Computed values

- GdAlO3 (space group P3m1): SevenNet-0 (machine-learned potential) lowest optical phonon at the zone centre (negative if imaginary) 119.6 cm⁻¹
- GeSb2Se2Te2 (space group R3m): rVV10 (remark: without LO-TO splitting) top optical phonon 182 cm-1
- α-CsSnBr3, -2% uniaxial strain along [110]: WC mean electron mass 0.12 m_e
- AuGaSeTe (space group P3m1): DFT-PBEsol lattice constant a 4.283 Å, lattice constant c 6.873 Å, density 7.199 g/cm³, mean distance to the nearest neighbour 2.508 Å
- V2GeO (space group Cmmm), at 8 GPa: DFT-PBEsol volume 11.6 Å³/atom
- IrCo (space group C2/m): DFT-PBE net moment 0.84 μB/atom
- Hg3S2Se (space group P-3m1): DFT-PBE (remark: doubtful: it includes the strain energy of another functional's geometry) energy of formation -0.01 eV/atom
- Co (space group Fm-3m): rSCAN density of states within about 0.2 eV of the Fermi level 0.708 states/eV per atom, mean Fermi velocity 5.178 10⁵ m/s, spin polarisation near the Fermi level -63.86 %, largest spin moment on one atom 1.933 μB; vs experiment: Co (cubic close-packed (fcc), nanocrystalline, Fm-3m): ordered moment 1.8 μB (film, 21.6 nm, for Co, 300 K, SQUID magnetometry)
- Sn4SSeTe2 (space group P2/m): MACE-MPA-0 (machine-learned potential) energy of formation -0.36 eV/atom
- NbO2, free-standing 2D crystal: DFT (LDA) density of states within about 0.2 eV of the Fermi level 0.709 states/eV per atom
- ZnI2O6 (space group P2_1): AM05 (remark: doubtful: it relaxed to a cell whose proportions differ from the given one's by over 8%) volume 13.8 Å³/atom
- YFe3GaBi (space group P-6m2), +3% uniaxial strain along [1-100], other dimensions held: DFT-PBEsol density of states within about 0.4 eV of the Fermi level 0.679 states/eV per atom, largest spin moment on one atom 2.150 μB, energy relative to the unstrained cell 7.479 meV/atom, uniaxial stress, positive in tension 4.589 GPa